DFT results

With HSEsol, we obtain for La2O2(SO4) (C2/c, No. 15) a theoretical minimum direct energy gap of 6.99 eV. Measurements on it find a band gap of 5.3 eV (monoclinic).
With revPBE, we obtain for EuAuSb (P6_3/mmc, No. 194) a V/N of 28 A^3/atom. As measured, it has a volume of 26.70 Å³/atom (diffraction).